DFT results

Experimentally, RuSi (P213) has a band gap of 0.31 eV (activated resistivity). Calculations on FeSi-type RuSi with HSEsol (remark: doubtful: the step to a band edge, which was taken from another method's bands, may not hold here) yield a calculated smallest direct gap of 0.753 eV.
Experiment gives GeS (Pnma) a formation enthalpy of -69 kJ/mol (orthorhombic). Calculations on orthorhombic GeS in Pnma with MACE-MPA-0 (machine-learned potential) (remark: doubtful: it includes the strain energy of another functional's geometry) yield a ΔE_f of -0.26 eV atom⁻¹.
With PET-OMAD-S (machine-learned potential), we obtain for Bi_Sn (site 1 of 2) in ZrAg₅Sn₂ in Pmm2 (1-in-8 replacement) (remark: doubtful: it relaxed to a cell whose proportions differ from the given one's by over 8%) a substitution energy of 0.58 eV.
With DFT-r2SCAN, we obtain for Ga₄AlP₂As₃ in R3m a calculated smallest direct gap of 1.369 eV.
With DFT-PBEsol, we obtain for Ag₂Ga₂SeS₃ in C2 a density of 5.073 g/cm3, a mean NN distance of 2.356 Å, a unit-cell edge length a of 12.03 Å, a lattice parameter b of 5.666 Å, a c of 5.765 Å and an angle between the a and c axes of the conventional cell of 118.0 °.
In experiments on BeF2 (phase not stated), the formation enthalpy is -1026.8 kJ/mol, or -3.5474 eV/atom (298 K). With SCAN, we obtain for BeF2 in P6222 (remark: doubtful: it includes the strain energy of another functional's geometry) a ΔE_f of -3.53 eV atom⁻¹.
In the lab, bulk TaPbS2 (P63/mmc) shows a band gap of 0 eV (a metal, no gap). Calculations on the (11-20) surface of TaPbS2 in P63/mmc (8.2 Å film) with DFT (LDA) yield a calculated band-gap energy of 0.00 eV.
Calculations on neutral Va_C in stage-1 LiC₆ (42-atom supercell at -3% equibiaxial strain parallel to (0001), C-rich growth conditions) with PW91 (remark: doubtful: it includes the strain energy of another functional's geometry) yield a defect formation energy of 4.35 eV.
Calculations on an ultrathin sheet of ZrTiN₂Cl₂ in P2/m (1 ML) with DFT-r2SCAN yield an ionization potential (IP) of 6.99 eV.
Calculations on a (111) slab of Au (ca. 12 Å thick) with DFT-PBEsol yield a work function Φ of 5.33 eV.
With DFT-PBE, we obtain for the (112̄0) surface of CdZnSeTe in R3m (8.6 Å thick) a calculated smallest direct gap of 1.499 eV.
Calculations on a neutral N vacancy (next to 3 In and 3 Sc) in InScAlN3 in P3m1 (24-atom cell, from the pure elements) with DFT-r2SCAN yield a defect formation energy of 3.35 eV.
With MACE-MPA-0 (machine-learned potential), we obtain for P_Ge (next to 4 Ge) in ordered Ge₀.₄Si₀.₆ in C2/m (1-in-12 replacement) a substitution energy of -0.15 eV.
Calculations on the (100) surface of LaCuSbO in P4/nmm (6.1 Å thick) with DFT-PBE yield a calculated band-gap energy of 0.00 eV.
With DFT-HSE06, we obtain for the (112̄0) surface of GaAlNP in P3m1 (5.3 Å thick) an ionization potential (IP) of 5.97 eV.
With DFT (LDA), we obtain for ZrSnSSe₃ in P3m1 a calculated largest E_g near the Fermi energy of 0.450 eV and a calculated energy gap between occupied and unoccupied states of 0.450 eV.
Experimentally, Bi2Se3 (R-3m) has a band gap of 0.3 eV (rhombohedral, single crystal). With LDA (VWN), we obtain for alpha-Bi₂Se₃ (remark: doubtful: the gap is so narrow that the bands may be crossed or inverted) a calculated smallest direct gap of 0.044 eV.
When NaNbO3 (Pbcm) is measured, the bulk modulus is 157.5 GPa (298 K). With DFT-PBEsol, we obtain for NaNbO₃ in R3c a bulk modulus B of 117 GPa.
With DFT-r2SCAN, we obtain for Sb substituting for N in h-ScN in P63/mmc (1 in 16) a substitution energy of 7.86 eV.
Calculations on In₄Ga₄As₄BiSb₃ in R3m with PET-OMat-S (machine-learned potential) yield a Voigt–Reuss–Hill shear modulus of 25.26 GPa, a modulus of elasticity (Hill average) of 63.64 GPa, an elastic modulus C11 of 83.96 GPa, an elastic modulus C12 of 29.35 GPa, an elastic modulus C13 of 20.02 GPa and an elastic modulus C33 of 90.74 GPa.
With DFT-PBEsol, we obtain for the (100) surface of β-LiGaO₂ (10.8 Å thick) a conduction band minimum below the vacuum level of 3.75 eV.
With PET-OMat-S (machine-learned potential), we obtain for CoNi₂Al₃ in P3̄m1 a NiAl–CoAl mixing energy (Pm3̄m endmembers as reference) of 22.64 meV per atom.
With DFT-PBE, we obtain for the (100) surface of CeRuPO in P4/nmm (4.0 Å thick) a mean NN distance of 2.236 Å, a slab thickness between the outermost nuclei of 2.492 Å and a shortest interatomic distance d_min of 2.232 Å.
Calculations on the (100) surface of orthorhombic perovskite LaScO₃ (8.6 Å thick) with r2SCAN+D3(BJ) yield a surface formation energy of 1.48 J m⁻².
With DFT (LDA), we obtain for the (112̄0) surface of PdNi in R3̄m (8.0 Å thick) an electronic density of states near the Fermi level (within about 0.2 eV) of 1.676 states/eV per atom, a spin polarization P close to the Fermi level of -76.59 % and a largest atomic spin magnetic moment of 0.902 Bohr magnetons.
Calculations on the (110) surface of gamma-TiCu in P4/nmm (4.4 Å thick) with DFT-PBE yield a mean NN distance of 2.506 Å, a slab thickness between the outermost nuclei of 2.256 Å and a shortest interatomic distance d_min of 2.506 Å.
With DFT-PBEsol, we obtain for the (10-10) surface of Mn3Ir in P63/mmc (8.9 Å film) (remark: doubtful) a work function Φ of 4.96 eV.
Calculations on Bi_Te in a sheet of MoSTe (1-in-12 replacement) with DFT-r2SCAN (remark: doubtful: the moment doesn't fit the electron count, so bands are partly filled on this k-mesh) yield a total spin magnetic moment of the cell of 0.500 Bohr magnetons and a largest atomic spin magnetic moment of 0.096 Bohr magnetons.
With DFT (LDA), we obtain for a (101̄0) slab of NbMo₂ (t_film ≈ 12 Å, surface ∥ parent {211}_cubic) a work function Φ of 4.24 eV.
Calculations on a sheet of Bi3SbTe6 in Cm (3 layers) with HSE06@PBE yield a calculated band-gap energy of 0.64 eV.
Calculations on the (001) surface of rock-salt TiN (6.4 Å thick) with rev-vdW-DF2 (remark: doubtful: it includes the strain energy of another functional's geometry) yield a surface formation energy of 1.66 J m⁻².
With LDA (VWN), we obtain for RhCo₂NiAl₄ in P4/mmm a net spin moment of 0.05 μB per atom.